- ZrRb2Br6 (space group I4/m, No. 87): r2SCAN volume 34.8 Å³/atom
- MnCaS2O8 (space group C2/m, No. 12): r2SCAN net moment 0.42 μB/atom
- LaCu4In (space group F-43m): SevenNet-0 (machine-learned potential) longitudinal speed of sound in a polycrystal 3.827 km/s, transverse speed of sound in a polycrystal 1.485 km/s, elastic Debye temperature 195.5 K
- Sr2CdI6 (space group P-31m), at 1.5 GPa: HSE06+D3 volume 39.7 Å³/atom
- In3P2Sb (space group Imm2): optB88-vdW volume 29.9 Å³/atom
- MgCa2S3 (space group P-3m1, No. 164): SCAN+rVV10 mean electron mass 0.45 m_e
- BaGa2PbO6 (space group R-3): AM05 computed smallest direct gap 2.562 eV
- SrPbBa2O4 (space group P4/mmm, No. 123): HSE03 volume 19.3 Å³/atom
- Ca2MgPAs (space group Cmc21): r2SCAN longest distance from Mg to its first shell of neighbours 2.754 Å
- ScZrZnCd (space group I4/mmm): HSE06 lowest optical phonon at the zone centre (negative if imaginary) 88.96 cm⁻¹
- Sr4Te3S (space group Pm-3m): DD-PBE0 computed band gap 2.84 eV
- SnCoLa2 (space group R3m, No. 160): r2SCAN mean Fermi velocity 2.359 10⁵ m/s
- BeSrBaAs2 (space group Cmc21, No. 36): PET-OMat-S (machine-learned potential) energy of formation -0.87 eV/atom
- LaNi2P2 (space group I4/mmm): r2SCAN volume 15.4 Å³/atom; vs experimental value: volume = 15.47 Å³/atom (diffraction)
- Nb4Ta3 (space group I4/mmm, No. 139), under biaxial strain of -0.8% in the (001) plane: r2SCAN+SOC volume 17.9 Å³/atom
- AgPdY2 (space group P4/mmm, No. 123), under biaxial strain of +2% in the (110) plane: optPBE-vdW lowest optical phonon at the zone centre (negative if imaginary) 67.22 cm⁻¹
- GaIn2N3 (space group Imm2, No. 44): PBEsol (remark: doubtful: the gap is so narrow that the bands may be crossed or inverted) computed band gap 0.02 eV
- D022 Ni3V (space group I4/mmm, No. 139): LDA (remark: without LO-TO splitting) top optical phonon 287 cm-1
- GaLuK2O4 (space group P2/m, No. 10): DD-RSH-CAM computed smallest direct gap 5.997 eV
- Zn2HgSeTe2 (space group Imm2, No. 44): PBEsol volume 28.1 Å³/atom
- PtTe5 (space group P2/m, No. 10): r2SCAN lattice constant a 5.212 Å, lattice constant b 4.129 Å, lattice constant c 8.398 Å, density 7.656 g/cm³, mean distance to the nearest neighbour 2.776 Å, β of the conventional cell 90.71 °
- Al2Pd (space group Fm-3m, No. 225): SCAN+rVV10 volume 16.7 Å³/atom
- HfPtO4 (space group I41md): SevenNet-l3i5 (machine-learned potential) (remark: without LO-TO splitting) top optical phonon 750 cm-1
- NiAuTe2 (space group R-3m, No. 166): PBEsol volume 20.5 Å³/atom